With SCAN+rVV10, we obtain for TlKS2 (P-6m2) (same cell size and shape as RbTlS2) a theoretical VBM–CBM gap of 1.48 eV.
Calculations on TlAuI4 (C2/m) with HISS+SOC yield a theoretical VBM–CBM gap of 1.04 eV.
With LAK, we obtain for Hf3CN2 (I4/mmm) (on the lattice of Ti3CN2) a theoretical VBM–CBM gap of 0.00 eV.
With DFT-HSE06, we obtain for CsAgTe (P-6m2) a theoretical VBM–CBM gap of 1.31 eV.
Calculations on Al2BaSiSe6 (P1) (ε_biax = +1.2% in the (010) plane) with GW (G0W0@HSE06) yield a theoretical VBM–CBM gap of 4.09 eV.
Calculations on ilmenite-type SnZnO3 (+2.4% [0001] uniaxial strain) with DFT-PBEsol yield a theoretical VBM–CBM gap of 1.42 eV. In the lab, unstrained SnZnO3 (R-3) shows a band gap of 3.7 eV (powder, optical absorption).
With HSEsol, we obtain for In2TiY2 (Immm) a theoretical VBM–CBM gap of 0.00 eV.
Calculations on SrLiP (P-6m2) with DFT-r2SCAN yield a theoretical VBM–CBM gap of 1.15 eV.
With PBEsol+DMFT, we obtain for CdRh2Pt (Cmmm) a theoretical VBM–CBM gap of 0.00 eV.
With DFT-r2SCAN, we obtain for Cd2SnZn2Te5 (Imm2) a theoretical VBM–CBM gap of 1.13 eV.
With HISS, we obtain for LiPt2Au9 (P-3m1) a theoretical VBM–CBM gap of 0.00 eV.
With HISS, we obtain for CdPd5As (P4/mmm) a theoretical VBM–CBM gap of 0.00 eV.
With DFT (LDA), we obtain for AuMnSc2C (P4/mmm) (under 4 GPa pressure) (remark: not the ground state) a theoretical VBM–CBM gap of 0.00 eV.
With DFT-HSE06, we obtain for ZnHg4S3Se2 (R3m) a theoretical VBM–CBM gap of 0.29 eV.
Calculations on Zn3CdMg2O6 (P3m1) (ε_biax = +1.6% in the (10-10) plane) with DD-r2SCANH yield a theoretical VBM–CBM gap of 3.78 eV.
With DFT-HSE06, we obtain for PbGe (P6_3mc) (same cell size and shape as SnGe) a theoretical VBM–CBM gap of 0.00 eV.
Calculations on Fe2Sr2OS2Cl2 (I4/mmm) (-1% [001] uniaxial strain) with PBEsol+DMFT yield a theoretical VBM–CBM gap of 2.49 eV.
Calculations on NaRbTe (P4/nmm) with DFT-PBEsol yield a theoretical VBM–CBM gap of 1.91 eV.
Calculations on AuIrWV (Pmmm) with MS0 yield a theoretical VBM–CBM gap of 0.00 eV.
With DFT-HSE06, we obtain for Si4C3Ge (P-43m) (under 16 GPa pressure) a theoretical VBM–CBM gap of 0.00 eV.
With DFT-r2SCAN, we obtain for Hf2NbTiN4 (Pmm2) a theoretical VBM–CBM gap of 0.00 eV.
Calculations on WMoSe4 (P-6m2) with PBEsol+DMFT yield a theoretical VBM–CBM gap of 0.85 eV. Measurements on Mo0.5W0.5Se2 (monolayer, P63/mmc) find an optical gap of 1.65 eV (monolayer, 12 K, photoluminescence).
With DFT-HSE06, we obtain for TaHf3C2N2 (Cmmm) (same cell size and shape as Hf3ZrC2N2) a theoretical VBM–CBM gap of 0.00 eV.
Calculations on Pb5Se7 (C2/m) (same cell size and shape as Sn5Se7) with DFT-r2SCAN yield a theoretical VBM–CBM gap of 0.00 eV.